First-principles data

With hybrid DFT (HSE06), we obtain for β-MnSe a computed VBM–CBM gap of 3.30 eV. As measured, MnSe (F-43m) has a band gap of 3.4 eV (film).
With hybrid DFT (HSE06), we obtain for K3MoO4F [R3m] a computed VBM–CBM gap of 6.18 eV.
With hybrid DFT (HSE06), we obtain for BaZn(CO<sub>3</sub>)<sub>2</sub> [R-3c, No. 167] a computed VBM–CBM gap of 5.89 eV.
Calculations on HfRuP [P-62m, No. 189] with DFT (r2SCAN) yield a computed VBM–CBM gap of 0.00 eV. Experiment gives it a band gap of 0 eV (hexagonal Fe2P type, a metal, no gap).
Calculations on Mn2IrTe [P4/nmm] with DFT (r2SCAN) yield a computed VBM–CBM gap of 0.00 eV.
With DFT (r2SCAN), we obtain for Mn<sub>6</sub>Co<sub>4</sub>Al<sub>5</sub> [I4/mmm, No. 139] a computed VBM–CBM gap of 0.00 eV.
Calculations on Ba2AlF7 [P4/nmm] with hybrid DFT (HSE06) yield a computed VBM–CBM gap of 7.64 eV.
With DFT (r2SCAN), we obtain for Mn<sub>4</sub>Ru<sub>2</sub>PbTe<sub>2</sub> [I4/mmm, No. 139] a computed VBM–CBM gap of 0.00 eV.
With hybrid DFT (HSE06), we obtain for BaSrB<sub>2</sub>O<sub>5</sub> [I4/mcm, No. 140] a computed VBM–CBM gap of 5.60 eV.
Calculations on wurtzite LiBr with hybrid DFT (HSE06) yield a computed VBM–CBM gap of 6.15 eV. As measured, LiBr (Fm-3m) has an optical gap of 7.2 eV (lowest absorption peak).
With DFT (r2SCAN), we obtain for Hf<sub>2</sub>OsIrP<sub>2</sub> [P-62m, No. 189] (spin-restricted) a computed VBM–CBM gap of 0.00 eV.
Calculations on BaMn<sub>2</sub>O<sub>3</sub> [Immm, No. 71] with DFT (r2SCAN) yield a computed VBM–CBM gap of 1.43 eV.